First-principles data

spinel magnesium indium sulfide / PBE / density 3.93 g/cm³ / cohesive energy 3.45 eV/atom; vs expt.: density = 4.132 g/cm³ (spinel, X-ray density)
K2Sr3O4 (R-3m) / r2SCAN / density 3.44 g/cm³ / energy above competing phases 62 meV/atom / cohesive energy 4.36 eV/atom / states at Fermi level 0.09 per eV per atom
LiCaSi (Immm, no. 71) / r2SCAN / largest atomic moment 0.08 μB / magnetisation 0.07 T / size of the spin polarisation at Fermi level 31 % / lead of parallel spins over the best other order 22 meV per magnetic atom
LaPtBe (P6$_3$/mmc, no. 194) / r2SCAN / volume 20.5 Å³ per atom
Th(SO$_4$)(TeO$_3$) (P2$_1$/c, no. 14) / r2SCAN / volume 14.6 Å³ per atom; vs expt.: volume = 14.48 Å³/atom (293 K, diffraction)
CaMnTc2O6 (calcium manganese technetium oxide) (R3, no. 146) / HSE06 / largest atomic moment 4.21 μB / magnetisation 0.51 T / lead of parallel spins over the best other order -152 meV per magnetic atom
LiVN$_2$ (Pna2$_1$, no. 33) / r2SCAN / density 3.18 g/cm³ / energy above competing phases -1 meV/atom / cohesive energy 4.97 eV/atom
alpha-titanium nitride bromide (Pmmn, no. 59) / derived from G0W0 with the Wannier-Mott model (from r²SCAN) / theoretical mismatch between the optical gap and 2.1 eV 0.64 eV
ThTl$_3$ (Pm$\bar{3}$m, no. 221) / r2SCAN / magnetic moment 0.00 μB per atom
Mg$_2$Zn$_2$TeSe$_3$ (Fmm2, no. 42) / HSEsol / theoretical band gap 2.54 eV
KTl$_2$BSe$_3$ (P2$_1$/m, no. 11) / r2SCAN / theoretical band gap 1.56 eV
U$_2$O$_5$ (uranium pentoxide) (C2/m, no. 12) / r²SCAN+U / largest atomic moment 0.87 μB / magnetisation 0.00 T / lead of parallel spins over the best other order -5.3 meV per magnetic atom
NaCuC$_2$O$_4$ (P$\bar{1}$, no. 2) / HSE06 / theoretical band gap 3.65 eV
Eu$_4$Se$_3$F$_4$ (Amm2, no. 38) / r2SCAN (remark: the magnetic order is undecided) / largest atomic moment 6.64 μB / magnetisation 0.00 T / size of the spin polarisation at Fermi level 0.0 % / lead of parallel spins over the best other order -2 meV per magnetic atom
tetragonal platinum monosulfide / r2SCAN / volume 18.7 Å³ per atom; vs expt.: volume = 18.36 Å³/atom (diffraction)
Mn$_2$Fe$_6$S$_{11}$ (C2, no. 5) / r2SCAN / volume 21.0 Å³ per atom
FeNiAl$_2$Si (P3m1, no. 156) / r2SCAN / magnetic moment 0.24 μB per atom
Ca$_2$MnOsO$_6$ (P2$_1$/m, no. 11) / r2SCAN / density 6.19 g/cm³ / cohesive energy 5.58 eV/atom / states at Fermi level 0.023 per eV per atom
TiTaCo (Fddd, no. 70) / PBE / bulk modulus 183 GPa
BaAl2Si2 (P4/nmm) / r2SCAN / magnetic moment 0.00 μB per atom
stannite CuZn2InS4 (I-42m) / r²SCAN+rVV10 / formation energy -0.80 eV per atom
Cs2MnBr6 (Fm-3m) / r²SCAN+U / volume 34.6 Å³ per atom
Li$_3$MnF$_5$ (Cc, no. 9) / PBE / volume 11.6 Å³ per atom
CoC$_2$N$_2$H$_8$(C$_2$O$_4$) (C2/m, no. 12) / r²SCAN+rVV10 / density 2.14 g/cm³ / cohesive energy 4.58 eV/atom